Simulation summary

Cr2Mn3Al [P4/mmm], at 10 GPa; PET-OMat-S (machine-learned potential); average volume per atom 11.0 A^3/atom
V2GaC MAX phase; HSE12; average volume per atom 11.5 A^3/atom
Pb2MgWO6 [P21/c]; DFT-PBEsol; average volume per atom 12.6 A^3/atom; vs experimental value: Pb2MgWO6 (Pnma): volume = 12.88 Å³/atom (diffraction)
C6H5N3OS [P2_1]; rVV10; average volume per atom 10.2 A^3/atom; vs experimental value: volume = 10.86 Å³/atom (diffraction)
TiNi [R-3m]; DFT-PBEsol (remark: doubtful: it relaxed to a cell whose proportions differ from the given one's by over 8%); average volume per atom 13.3 A^3/atom; vs experimental value: TiNi (P21/m): volume = 13.64 Å³/atom (diffraction)
CaNi2Pd2Ga6 [Amm2]; PET-OMat-S (machine-learned potential); average volume per atom 16.3 A^3/atom
CsSnI2Br [Pmmm], started as P21/m; DFT (r2SCAN); average volume per atom 44.3 A^3/atom
WRu8 [I4/mmm]; DFT-PBEsol; average volume per atom 13.6 A^3/atom
Ba2BiH [P4/nmm]; r2SCANh; average volume per atom 33.2 A^3/atom
FeIr3 [Pm-3m], +2.25% biaxial strain in the (111) plane; DFT-PBEsol; average volume per atom 13.8 A^3/atom
C7H5Br2NO2 [P-1], -1.5% uniaxial strain along [001]; r2SCAN+D3(BJ); average volume per atom 12.0 A^3/atom; vs experimental value: unstrained C7H5Br2NO2 (P-1): volume = 12.35 Å³/atom (293 K, diffraction)
AgBC4N4 [P-43m], at 3 GPa; PET-OMat-S (machine-learned potential); average volume per atom 18.0 A^3/atom
WPtNi2Al4 [R3m]; DFT (r2SCAN); average volume per atom 13.3 A^3/atom
Zr2RuSi3 [P6_3/mmc]; DFT (r2SCAN); average volume per atom 15.2 A^3/atom
LiVTe2 [P63/mmc]; DFT (r2SCAN); average volume per atom 21.8 A^3/atom
NiCu3 [Pmm2]; EAM (force field); average volume per atom 11.8 A^3/atom
gamma′-TiCo3, +1.6% uniaxial strain along [111]; CHGNet 0.3.0 (machine-learned potential); average volume per atom 11.7 A^3/atom; vs experimental value: unstrained TiCo3 (Pm-3m): volume = 11.80 Å³/atom (diffraction)
HgCdSeTe [Fmm2]; PET-OMat-S (machine-learned potential); average volume per atom 33.4 A^3/atom
NiPdGe2O8 [Imm2]; PET-MAD-S 1.6 (machine-learned potential); average volume per atom 9.5 A^3/atom
Li7NbO6 [R3], -1% biaxial strain in the (11-20) plane; DFT (r2SCAN); average volume per atom 9.0 A^3/atom
InSbF6 [C2/m], -3% uniaxial strain along [100]; hybrid DFT (HSE06); average volume per atom 18.5 A^3/atom
Hg3STe2 [P3m1]; Stillinger-Weber (force field); average volume per atom 30.5 A^3/atom
Nb3GaC2 [P6_3/mmc]; DFT-PBEsol; average volume per atom 13.1 A^3/atom
Mg2TiNbIr2Zn2 [P-4m2]; DFT-PBEsol; average volume per atom 15.2 A^3/atom
Ti2FeIr2PdZnGa [I2_12_12_1]; DFT (r2SCAN); average volume per atom 13.9 A^3/atom
LiBi2NbO6 [R3]; PBE0; average volume per atom 13.5 A^3/atom
Na2MgH4 [I4/mmm]; PET-OMat-S (machine-learned potential); average volume per atom 12.5 A^3/atom
Ga3AsBi2 [P4/mmm]; hybrid DFT (HSE06); average volume per atom 23.3 A^3/atom
Ga5Al2Sb7 [I-4m2], -1.2% uniaxial strain along [001]; hybrid DFT (HSE06); average volume per atom 28.9 A^3/atom
K2ScTlCl6 [R3], R3 order with 80% unlike pairs; DFT (r2SCAN); average volume per atom 31.0 A^3/atom
InGa2Al3P6 [R3]; DFT (r2SCAN); average volume per atom 21.2 A^3/atom
TiAgAl3 [P3m1], at 10 GPa; DFT (r2SCAN); average volume per atom 16.5 A^3/atom